Calculated properties

- covellite CuS: r2SCAN, harmonic (remark: without LO-TO splitting) highest phonon wavenumber at q = 0 (without LO–TO splitting) 451 1/cm [measured: CuS (P63/mmc): highest zone-centre phonon = 475 cm⁻¹ (film, Raman spectroscopy)]
- hexagonal close-packed Tm: optB88-vdW lattice parameter a 3.527 Å, c lattice constant 5.466 Å [measured: a = 3.54, c = 5.55 Å (hcp, 298 K)]
- AgBiP2Se6 (R-3): DFT-PBE formation enthalpy -0.2 eV per atom
- CaB₃O₃(OH)₅·4H₂O (P2₁/c, No. 14): RPBE (remark: it relaxed far from the starting structure) effective isotropic shear modulus μ 9.83 GPa, effective isotropic Young modulus Y 23.0 GPa, effective isotropic Poisson ratio 0.171, c11 35.8 GPa, c12 3.9 GPa, c13 6.1 GPa
- type-II clathrate Na₃Si₁₇: HSEsol average volume per atom 20 A^3/atom
- monoclinic O₃W (P2₁/c, No. 14), single point on the r2SCAN geometry: TASK calculated electronic band gap 2.4 eV [measured: band gap = 2.8 eV (approximate)]
- B₆Yb (Pm3̄m, No. 221): r2SCAN+D3 net spin moment 0.0 μB/atom
- CeIn₃ (Pm3̄m, No. 221): HSEsol average volume per atom 25 A^3/atom [measured: volume = 25.80 Å³/atom (diffraction)]
- xenotime O₄PTb: DFT (LDA) high-frequency relative permittivity 3.38
- Br₂Ti (P3̄m1, No. 164): RPBE (remark: it relaxed far from the starting structure) local spin moment on Ti 1.46 μ_B
- enargite-type Cu₃PS₄: r2SCAN-L calculated electronic band gap 1.1 eV
- wolframite-type MgMoO₄: r2SCANh high-frequency relative permittivity 4.27
- CdCr₂Se₄ spinel, single point on the r2SCAN geometry: DFT-HSE06 calculated electronic band gap 1.3 eV [measured: band gap = 1.16 eV (20 K)]
- NaLiHSiB3O8 (P21/c): r2SCAN+D3 formation enthalpy -2.5 eV per atom
- orthorhombic InLiS₂, single point on the r2SCAN geometry: HISS calculated electronic band gap 3.8 eV [measured: band gap = 3.57 eV (orthorhombic, direct)]
- defect chalcopyrite Ga₂HgS₄ (I4̄, No. 82): revPBE+D3 formation enthalpy -0.6 eV per atom
- rock-salt NY (Fm3̄m, No. 225): DFT-HSE06 lattice parameter a 4.882 Å [measured: a = 4.894 Å (powder)]
- CuRb₂S₄V (Fddd, No. 70), r2SCAN+rVV10 optimized structure: r2SCANh calculated lowest direct bandgap 2.43 eV
- Bi₁₂GeO₂₀ (I23, No. 197): HSEsol c33 137 GPa, c44 26.9 GPa, c66 26.9 GPa [measured: C44 = 24.9 GPa (cubic, single crystal, 298 K)]
- CaMgSi (Pnma, No. 62): revPBE average volume per atom 24 A^3/atom [measured: volume = 22.68 Å³/atom (100 K, diffraction)]
- cubic perovskite CaF₃Rb: r2SCAN+rVV10 calculated electronic band gap 7.4 eV [measured: band gap = 10.9 eV]
- Fe₄O₅ (Cmcm, No. 63): PBE+D3 (remark: D3 may have made this false) average volume per atom 10 A^3/atom [measured: volume = 9.94 Å³/atom (diffraction)]
- F₂S₃SnSr₂ (Pnma, No. 62): PBE+D3 average volume per atom 21 A^3/atom [measured: volume = 20.79 Å³/atom (diffraction)]
- perovskite GdO₃Sc: r2SCAN+D3 lattice parameter a 5.735 Å, unit-cell edge length b 7.911 Å, c lattice constant 5.462 Å [measured: a = 5.745, b = 7.931, c = 5.481 Å (orthorhombic perovskite, Pnma setting, powder X-ray diffraction, on the paper's own axes)]
- Si₂Th (P6/mmm, No. 191): PBE0 average volume per atom 20 A^3/atom [measured: volume = 19.35 Å³/atom (diffraction)]
- PtHg2 (P4/mmm): DFT-PBEsol formation enthalpy -0.1 eV per atom [measured: formation enthalpy = -44.4 kJ/mol (quoted)]
- fluorite-type H₂La (Fm3̄m, No. 225): B3LYP average volume per atom 16 A^3/atom [measured: volume = 15.17 Å³/atom (diffraction)]
- Cs₂P₂Se₆Sn (P2₁/c, No. 14): HSEsol average volume per atom 33 A^3/atom [measured: volume = 32.97 Å³/atom (293 K, diffraction)]
- ThCr2Si2-type As₂BaPd₂: revTPSS longitudinal sound velocity 3.91 km/s, shear wave velocity 2.19 km/s, characteristic Debye temperature Θ 261 K [measured: As2BaPd2 (ThCr2Si2-type tetragonal, I4/mmm): Debye temperature = 144 K (single crystal, calorimetric, specific heat)]
- BiCdClO₂ (P2₁/m, No. 11), r2SCAN+rVV10 optimized structure: PBEsol with ACBN0's U's calculated electronic band gap 3.4 eV
- tetragonal Mn₂Sb (P4/nmm, No. 129): AM05 (remark: in its own antiferromagnetic order) net spin moment 0.0 μB/atom [measured: net moment = 0.58 μB/atom (roughly, on a bulk sample)]
- β-P₄Ru (P1̄, No. 2): DFT-HSE06 formation enthalpy -0.6 eV per atom